First-principles data

- CsScS2 (R-3m): PBEsol hole mass (harmonic mean over directions) 0.481 m_e, shear modulus (Hill average) 31.39 GPa, Young's modulus (Hill average) 78.15 GPa, elastic constant C11 91.22 GPa, elastic constant C12 26.59 GPa
- wurtzite beryllium monoxide, biaxially strained by -1% in the (10-10) plane: DD-RSH-CAM theoretical smallest direct gap 12.10 eV [measured: unstrained BeO (wurtzite, P63mc): band gap = 10.6 eV]
- Fe4MoSc (F-43m): OFR2 (remark: doubtful) density of states within about 0.2 eV of the Fermi level 1.168 states/eV per atom, spin polarisation near the Fermi level 15.18 %, largest spin moment on one atom 1.783 μB
- BaSn3Te4 (Pm-3m): r²SCAN energy of formation -0.64 eV per atom